DFT results

According to MACE-MPA-0 (machine-learned potential), AgPtCu6 (P-6m2, #187) has a bulk modulus K of 137 GPa.
At the GGA-PBE level, HfGeSi2O8 (I-4m2, #119) shows a conduction-band effective mass of 0.36 m_e.
According to MACE-MPA-0 (machine-learned potential), WTiSi2 (P-6m2, #187) has a bulk modulus K of 137 GPa.
At the PET-OMAD-S (machine-learned potential) level, rock-salt PbTe (uniaxial strain ε = -2% along [001]) shows a mean atomic volume of 32.8 Å3/atom. In experiments on unstrained PbTe (Fm-3m), the volume is 33.36 Å³/atom (120 K, diffraction).
At the SevenNet-l3i5 (machine-learned potential) level, GeZr2O6 (C2, #5) (remark: doubtful) shows a Voigt–Reuss–Hill shear modulus of 14.40 GPa, a polycrystalline Young's modulus (Hill) of 40.42 GPa, a ν_VRH of 0.403, a longitudinal wave speed cL in a polycrystal of 5.617 km/s, a polycrystalline shear wave velocity of 2.265 km/s and a Debye characteristic temperature from elastic data of 268.2 K.
At the GGA-PBE level, TiSnS4 (C2/m, #12) (using the HfSnS4 cell parameters) shows a computed band gap Eg of 0.00 eV.
According to GGA-PBE, Pt2Si (P6_3/mmc, #194) has a near-Fermi-level density of states (DOS, window half-width ≈ 0.2 eV) of 0.408 states/eV per atom.
At the optB88-vdW level, Al4TeSeS2 (P3m1) shows a mean atomic volume of 25.2 Å3/atom.
At the DFT-LDA level, wurtzite BP (P63mc) shows a longitudinal wave speed cL in a polycrystal of 11.38 km/s, a polycrystalline shear wave velocity of 7.358 km/s and a Debye characteristic temperature from elastic data of 1063 K. When BP (F-43m) is measured, the Debye temperature is 985 K.
According to GLLB-SC, Cd3PbS2Se2 (Pm, #6) has a computed band gap Eg of 1.61 eV.
At the MACE-MPA-0 (machine-learned potential) level, In3GaO6 (R3, #146) shows a mean atomic volume of 12.3 Å3/atom.
According to r2SCAN meta-GGA, TaNbN2 (Amm2) (-0.5% uniaxial strain along [100]) has a maximum first-shell bond length around nitrogen of 2.229 Å and a ⟨ε⊥⟩ of 0.096 %.
At the CHGNet 0.3.0 (machine-learned potential) level, rock-salt GeSe (Fm-3m) shows a mean atomic volume of 22.7 Å3/atom. As measured, GeSe (Pnma) has a volume of 22.91 Å³/atom (diffraction).
According to GGA-PBEsol, VN (P-6m2, #187) (using the WN cell parameters) (remark: doubtful) has a near-Fermi-level density of states (DOS, window half-width ≈ 0.2 eV) of 0.137 states/eV per atom.
According to WC, B1 ZnO (+0.8% isotropic strain within the (001) plane) has a harmonic mean of the directional hole effective masses of 0.754 m_e. Experimentally, unstrained ZnO (P63mc) has a hole mass of 0.59 m_e (overall value).
According to GW (G0W0@PBE), α-BeCl2 (Ibam, #72) (-2% isotropic strain within the (100) plane) has a computed band gap Eg of 9.26 eV.
According to HSE06 hybrid DFT, fluorite-type SrCl2 (Fm-3m) has a computed band gap Eg of 6.61 eV. As measured, SrCl2 (Fm-3m) has a band gap of 7.5 eV.
At the PET-MAD-S 1.6 (machine-learned potential) level, Sn3C2Ge (P3m1, #156) shows a bulk modulus K of 89 GPa.
At the PET-OMat-S (machine-learned potential) level, hexagonal VB2 (+1.6% [1-100] uniaxial strain, lateral dimensions fixed) (remark: without LO-TO splitting) shows a highest phonon wavenumber at q = 0 (without LO–TO splitting) of 895 1/cm.
According to PW91, GaAl2Sb2As (Imm2, #44) has a mean atomic volume of 27.9 Å3/atom.
According to GGA-PBEsol, HfZrTi2O8 (Imm2) (-0.8% biaxial strain in the (001) plane) has a maximum first-shell bond length around hafnium of 2.083 Å and an ε⊥ (normal to the (001) plane) of 0.530 %.
At the r2SCAN meta-GGA level, KClF4 (I4/mcm) shows a D_calc of 2.531 g cm⁻³, a mean nearest-neighbor separation of 1.963 Å, a cell length a of 6.061 Å and an avg. NN distance at the Cl site (4 neighbors) of 1.815 Å. Measurements on it find a = 6.18, c = 10.94 Å (KBrF4 type).
According to PW91, a two-dimensional crystal of HgGeTe2 (under an in-plane biaxial strain of -1.2%) has a computed band gap Eg of 0.00 eV.
According to DFT-LDA, ScB3N4 (Imm2, #44) (under an applied pressure of 3 GPa) has a mean atomic volume of 9.2 Å3/atom.
According to GGA-PBE, InGaN2 (Cm) (-1.6% uniaxial strain along [100]) has a cell length a of 12.29 Å, a b lattice parameter of 3.402 Å, a lattice parameter c of 5.905 Å, a D_calc of 6.428 g cm⁻³, a mean nearest-neighbor separation of 2.018 Å and a shortest In–X distance (X in the first shell) of 2.127 Å.
According to PET-OMat-S (machine-learned potential), SnSi6C7 (R3m) has an E_f of -0.03 eV/atom.
At the PET-MAD-S 1.6 (machine-learned potential) level, HfZrNbN3 (I4mm, #107) (remark: without LO-TO splitting) shows a highest phonon wavenumber at q = 0 (without LO–TO splitting) of 555 1/cm.
At the GGA-PBE level, Ge2SiC (P-4m2, #115) (-2% isotropic strain within the (001) plane) shows a mean atomic volume of 16.6 Å3/atom.
According to GGA-PBEsol, Er2Si2O7 (C2/m, #12) has a maximum local spin moment of 2.882 Bohr magnetons. Measurements on it find an ordered moment of 6.61 μB (for Er, at 0.32 K, by neutron diffraction, on a powder).
At the GGA-PBEsol level, Sc4Ga3N7 (Cm, #8) (using the Sc4In3N7 cell parameters) (remark: doubtful) shows a conduction-band effective mass of 0.78 m_e.
At the rSCAN level, PdPtGeSi (Pmn2_1, #31) shows a near-Fermi-level density of states (DOS, window half-width ≈ 0.2 eV) of 0.228 states/eV per atom.
According to GGA-PBEsol, Al7P3As2Sb2 (R3m, #160) (-4.5% biaxial (0001) strain at constant perpendicular cell length) has a total energy per atom referenced to zero strain of 53.80 meV per atom and an average of the two in-plane principal stresses (tension taken as positive) of -8.616 GPa.